Calculated properties

Within r2SCAN-L, A15 Zr3Sn is found to have a V/N of 22 Å3/atom. When Zr3Sn (Pm-3n) is measured, the volume is 22.31 Å³/atom (diffraction).
tetragonal intermetallic HfRu6Sn in P4/mmm was studied in DFT (PBEsol), where its V/N equals 15 Å3/atom.